A sheet of 2H ε-GaSe (3 monolayers) was studied in LDA, where its calculated band gap Eg equals 1.05 eV. Measurements on GaSe (monolayer, P-6m2) find a band gap of 3.5 eV (monolayer, film, scanning tunnelling spectroscopy).